Simulation summary

[PBE+D3(BJ)] orthorhombic BeBr2 in Ibam: cell length a = 5.521 Å, lattice constant b = 10.45 Å, lattice constant c = 5.501 Å, density = 3.534 g/cm3, avg. NN distance r_NN = 2.188 Å, average distance between Br and its 2 nearest neighbours = 2.188 Å [lab value: a = 5.569, b = 10.405, c = 5.543 Å (diffraction, on the paper's own axes), density = 3460 kg/m³ (293 K)]
[DFT-LDA] rhombohedral GaInO3 in R3c, hafnium dopant on an indium site, substitution level 1/8: cell length a = 5.237 Å, lattice constant c = 13.72 Å, average bond length at the dopant site (6 nearest neighbors) = 2.086 Å, change in average atomic volume = 1.113 %
[DFT (PBEsol)] TiNbGe2Si2 in F222: cell length a = 4.888 Å, lattice constant b = 8.428 Å, lattice constant c = 8.679 Å, density = 6.357 g/cm3, avg. NN distance r_NN = 2.575 Å, shortest interatomic distance d_min = 2.561 Å
[r2SCAN meta-GGA] tetragonal NbZrHfN3 in I4mm: cell length a = 3.178 Å, lattice constant c = 13.64 Å